Task: estimate the DFT-PBE result for MgZnTe2 in P3m1.
Answer: calculated band-gap energy 1.4 eV

Task: estimate the PBE0@PBE result for a two-dimensional structure of SnGeSe2 in Pmc21 (2 layers).
Answer: calculated band-gap energy 1.7 eV

Q: What does DFT-HSE06 give for an InGa2AlSb4(11-20) slab in R3m (11.0 Å film)?
A: The calculated band-gap energy is 1.1 eV.

Q: What does LAK give for the (110) surface of MgO in Fm-3m (10.4 Å film)?
A: The calculated band-gap energy is 2.5 eV.
Experimentally, bulk MgO (rock-salt, Fm-3m) has a band gap of 7.8 eV (approximate).

Q: What does DFT-PBEsol give for La2LuScO6 in Pm?
A: The calculated band-gap energy is 3.4 eV.

Q: What does DFT-PBEsol give for a beta-Si3N4(0001) slab (4.4 Å film)?
A: The calculated band-gap energy is 1.3 eV.
In the lab, bulk Si3N4 (amorphous) shows a band gap of 5.0 eV (approximate value).

Q: What does PW91 give for LiSr3IrO6 in R-3c?
A: The calculated band-gap energy is 0.0 eV.

Task: estimate the DFT-PBE result for the (010) surface of Mg3ZnIn2 in P-62m (19.9 Å film).
Answer: calculated band-gap energy 0.0 eV

Task: estimate the HSE06@PBE result for AlI3O9 in P63.
Answer: calculated band-gap energy 4.9 eV

Q: What does DFT-PBEsol give for the (010) surface of CdAs in Pbca (11.7 Å film)?
A: The calculated band-gap energy is 0.5 eV.

Q: What does DFT-HSE06 give for a cubic InN(110) slab (10.6 Å film)?
A: The calculated band-gap energy is 1.1 eV.
Measurements on bulk InN (zincblende, F-43m) find a band gap of 0.61 eV (direct).

Q: What does DFT-PBE give for the (10-10) surface of TiVC2 in R-3m (5.2 Å film)?
A: The calculated band-gap energy is 0.0 eV.

Q: What does optB88-vdW give for the (111) surface of δ-TiH2 in Fm-3m (5.1 Å film)?
A: The calculated band-gap energy is 0.0 eV.
Experimentally, bulk TiH2 (Fm-3m) has a band gap of 0 eV (metallic, no gap).

Q: What does RPBE give for a MoReS2Te2(110) slab in Imm2 (5.0 Å film)?
A: The calculated band-gap energy is 0.0 eV.

Q: What does DFT-PBE give for Al3N2As in Cm?
A: The calculated band-gap energy is 0.0 eV.

Q: What does DFT-PBEsol give for a Bi2OSe2(100) slab in P4/nmm (6.1 Å film) (remark: doubtful: the gap is so narrow that the bands may be crossed or inverted)?
A: The calculated band-gap energy is 0.0 eV.